Q: What does revTPSS give for CsCl-type ScPd?
A: The volume is 17.6 Å³/atom.
When it is measured, the volume is 17.69 Å³/atom (diffraction).

Q: What does r²SCAN give for spinel cadmium indate?
A: The enthalpy of formation is -1.70 eV atom⁻¹.

Q: What does revPBE+D3 give for tetragonal calcium tungstate?
A: The enthalpy of formation is -2.60 eV atom⁻¹.
Measurements on it find a formation enthalpy of -1645.2 kJ/mol (single crystal, 298 K).

Q: What does vdW-DF2 give for CoGa2O4 [Imma]?
A: The spin magnetic moment μS on the cobalt atom is 2.45 μ_B.

Q: What does LDA give for NiWO4 [P2/c]?
A: The enthalpy of formation is -1.95 eV atom⁻¹.
When NiWO4 (P2/c) is measured, the formation enthalpy is -1127 kJ/mol.

Q: What does optB88-vdW give for sphalerite (zinc sulfide)?
A: The a-axis lattice constant is 5.433 Å.
As measured, it has a = 5.405 Å (zincblende).

Q: What does B3LYP give for rhombohedral antimony telluride [R-3m] (after r2SCAN+rVV10 structural relaxation) (remark: it relaxed far from the starting structure)?
A: The calculated bandgap is 0.80 eV.
Experiment gives it a band gap of 0.3 eV (tetradymite, 298 K).

Task: estimate the HSE result for KSb [P2_1/c].
Answer: volume 38.8 Å³/atom
When it is measured, the volume is 37.39 Å³/atom (diffraction).

Task: estimate the r²SCAN result for anti-ReO3 copper nitride (remark: without LO-TO splitting).
Answer: highest-frequency Γ mode without LO–TO splitting 668 1/cm
Measurements on Cu3N (cubic anti-ReO3, Pm-3m) find a highest zone-centre phonon of 629.1 cm⁻¹ (film, FTIR reflectivity and transmissivity).

Task: estimate the AM05 result for delafossite AgInO2 [R-3m].
Answer: a-axis lattice constant 3.290 Å and c lattice constant 18.818 Å
Experiment gives it a = 3.277, c = 18.878 Å (diffraction).

Q: What does LDA give for Sr2InNbO6 [P21/c]?
A: The static relative permittivity is 23.8.
Experiment gives Sr2InNbO6 (phase not stated) a static permittivity of 26 (ceramic, microwave frequency).

Q: What does SCAN give for cubic cesium tin chloride [Pm-3m]?
A: The enthalpy of formation is -1.63 eV atom⁻¹.

Task: estimate the rev-vdW-DF2 result for LiCa3OsO6 [R-3c].
Answer: compressional wave velocity vp 6.01 km s⁻¹, shear-wave speed 3.38 km s⁻¹ and Debye temp. 488 K

Task: estimate the RPBE result for skutterudite iridium triarsenide.
Answer: volume 20.1 Å³/atom
Experimentally, it has a volume of 18.97 Å³/atom (diffraction).

Q: What does RPBE give for Nb2CAs MAX phase [P63/mmc]?
A: The bulk modulus is 196 GPa.
In the lab, it shows a bulk modulus of 224 GPa (MAX phase).

Task: estimate the GGA-PBE result for monoclinic potassium lutetium tungstate.
Answer: highest Γ-point phonon frequency including LO-TO splitting 907 1/cm

Q: What does r2SCAN0 give for YBCO (Ba2YCu3O7)?
A: The a-axis lattice constant is 3.831 Å, the length of lattice vector b is 3.835 Å and the c lattice constant is 11.649 Å.
When Ba2YCu3O7 (Pmmm) is measured, a = 3.819, b = 3.883, c = 11.669 Å (295 K, on the paper's own axes).

Q: What does r²SCAN give for EuPO4 (europium phosphate) [P2_1/c]?
A: The spin magnetic moment μS on the europium atom is 6.02 μ_B.

Task: estimate the optB88-vdW result for URu2Si2 [I4/mmm].
Answer: volume 16.6 Å³/atom
Experiment gives URu2Si2 (I4/mmm) a volume of 16.37 Å³/atom (diffraction).

Task: estimate the HSEsol result for 3R-zirconium dichloride.
Answer: a-axis lattice constant 3.355 Å and c lattice constant 20.722 Å
Experiment gives it a = 3.382, c = 19.378 Å (3-layer polytype, single crystal, single-crystal X-ray diffraction).

Task: estimate the r²SCAN result for δ-titanium hydride.
Answer: binding energy per atom relative to free atoms 3.65 eV atom⁻¹
Measurements on TiH2 (phase not stated) find a cohesive energy of 3.59 eV per atom.

Task: estimate the G0W0 from PBE result for anosovite-type tantalum(V) nitride (with r2SCAN cell and atomic positions).
Answer: calculated minimum direct band gap 2.31 eV

Q: What does GGA-PBE give for halite (sodium chloride)?
A: The shear modulus of a randomly oriented polycrystal is 14.3 GPa, the aggregate Young's modulus is 35.7 GPa, the effective isotropic Poisson ratio is 0.249, the second-order elastic constant C11 is 47.3 GPa, the second-order elastic constant C12 is 11.9 GPa and the second-order elastic constant C13 is 11.9 GPa.
In experiments on it, the shear modulus is 14.6 GPa, the Young's modulus is 40 GPa (polycrystal, hot forged), the Poisson's ratio is 0.252 (halite), the C11 is 48.7 GPa (halite, single crystal) and the C12 is 12.8 GPa (293 K).

Q: What does AM05 give for Cu3PS4 [Pmn21]?
A: The volume is 16.8 Å³/atom.
Experiment gives Cu3PS4 (Pmn21) a volume of 17.52 Å³/atom (diffraction).

Task: estimate the CAM-B3LYP result for scheelite SrWO4 [I41/a] (on the r2SCAN structure).
Answer: calculated bandgap 9.29 eV

Task: estimate the GGA-PBEsol result for CoPS3 [C2/m].
Answer: spin magnetic moment μS on the cobalt atom 0.00 μ_B
Measurements on it find an ordered moment of 3.4 μB (monoclinic layered van der Waals, for Co, neutron diffraction).

Task: estimate the PBE0 result for BaTi5O11 [P21/c].
Answer: static relative permittivity 49.7
In experiments on BaTi5O11 (P21/c), the static permittivity is 42 (monoclinic, ceramic, microwave frequency).

Task: estimate the r2SCAN+rVV10 result for BaEu2ZnO5 [Pnma].
Answer: enthalpy of formation -2.83 eV atom⁻¹

Task: estimate the revTPSS result for MgBr2 (magnesium bromide) [P-3m1] (remark: it relaxed far from the starting structure).
Answer: volume 33.9 Å³/atom

Task: estimate the PBE+U result for zircon lutetium orthovanadate.
Answer: highest Γ-point phonon frequency including LO-TO splitting 931 1/cm

Q: What does revPBE give for Th3P4-type La3Te4?
A: The enthalpy of formation is -1.59 eV atom⁻¹.

Q: What does optB86b-vdW give for ZrPt [Cmcm]?
A: The enthalpy of formation is -1.12 eV atom⁻¹.
In experiments on it, the formation enthalpy is -190 kJ/mol, or -0.99 eV/atom.